According to r2SCAN meta-GGA, InSn3Se4 (P4/mmm) has an atomic volume of 26.8 Å^3/atom. At the DFT-LDA level, GeTe₂ (I-42d, no. 122) shows an atomic volume of 30.6 Å^3/atom. At the DFT (PBEsol) level, Ag₃Cu intermetallic (P4/nmm, no. 129) shows an atomic volume of 15.3 Å^3/atom. According to DFT (PBEsol), Cs2TcBr4I2 (I4/mmm) has an atomic volume of 34.2 Å^3/atom. According to r2SCAN meta-GGA, InN₂Sc₃Ti₂Zn₂ (Fmmm, no. 69) has an atomic volume of 16.1 Å^3/atom. At the LC-ωPBE level, cubic Ca₃Cl₃P shows an atomic volume of 26.3 Å^3/atom. In the lab, Ca3Cl3P (Pm-3m) shows a volume of 26.22 Å³/atom (diffraction). According to rVV10, plutonium cobalt carbide (PuCoC₂) (Amm2, no. 38) has an atomic volume of 12.6 Å^3/atom. According to SevenNet-0 (machine-learned potential), gamma-ZrH (P42/mmc) has an atomic volume of 13.3 Å^3/atom. In experiments on ZrH (P42/mmc), the volume is 13.01 Å³/atom (diffraction).